First-principles data

SrRuTeO6 (space group P312), at 10 GPa by GGA-PBEsol -> net spin moment 0.2 μ_B/atom
CuAl2-type Ta2Ni (space group I4/mcm), -2% biaxial strain in the (100) plane by EAM (force field) -> volume 15 Å^3/atom [experiment: unstrained Ta2Ni (I4/mcm): volume = 15.55 Å³/atom (diffraction)]